First-principles data

1. GaAl2InO6 [R3], +0.75% shear strain between [1-100] and [0001]: PBEsol+D3 calculated lowest direct bandgap 3.370 eV
2. Ta3Nb3C4 [P3m1], on the lattice of Hf3Nb3C4: GGA-PBEsol (remark: doubtful: the average over energy may be far from the value at the Fermi level itself, and can even change the other way) mean density of states in a window of roughly ±0.2 eV centred on EF 0.682 states/eV per atom
3. wurtzite cadmium(II) selenide [P63mc]: WC B0 53 GPa; vs measured: bulk modulus 53 GPa
4. W2MoO9 [Cmmm], +3.6% biaxial strain in the (001) plane: GGA-PBE calculated lowest direct bandgap 0.744 eV
5. Hf2TiSe6 [R-3], -1.2% uniaxial strain along [11-20]: PBE+D3(BJ) calculated band gap 0.0 eV
6. In2GaN2As [P3m1]: GGA-PBEsol calculated band gap 0.0 eV
7. GeIn2S2Te2 [Imm2]: r²SCAN (remark: doubtful: it includes the strain energy of another functional's geometry) formation enthalpy -0.3 eV atom⁻¹
8. Cs3CoBr5 [I4/mcm], spins alternating (101) planes: PBEsol+U maximum site-projected spin moment 2.582 μ_B
9. In2GaBAs4 [I-4]: PET-OMat-S (machine-learned potential) atomic volume 23 Å³ per atom
10. cobalt monoaluminide [Pmm2]: GGA-PBEsol mean density of states in a window of roughly ±0.2 eV centred on EF 0.809 states/eV per atom, spin polarisation in the vicinity of the Fermi level -44.42 %, maximum site-projected spin moment 1.234 μ_B
11. In3GaAs2P2 [P-4m2]: DFT-LDA (remark: doubtful: it includes the strain energy of another functional's geometry) formation enthalpy -0.2 eV atom⁻¹
12. Mo3Fe3Al2C2 [P-4m2]: GGA-PBE atomic volume 13 Å³ per atom
13. HfSn3O8 [P2/m]: MACE-MPA-0 (machine-learned potential) formation enthalpy -2.3 eV atom⁻¹
14. cubic lanthanum aluminum oxide [Pm-3m]: MACE-MPA-0 (machine-learned potential) atomic volume 11 Å³ per atom; vs measured: volume 11.08 Å³/atom (diffraction)
15. Mn2NiO3 [P-3m1]: DFT-LDA net magnetic moment μ 0.0 μB per atom
16. HfZrTiN3 [P3m1], +1% uniaxial strain along [0001]: LAK calculated band gap 0.0 eV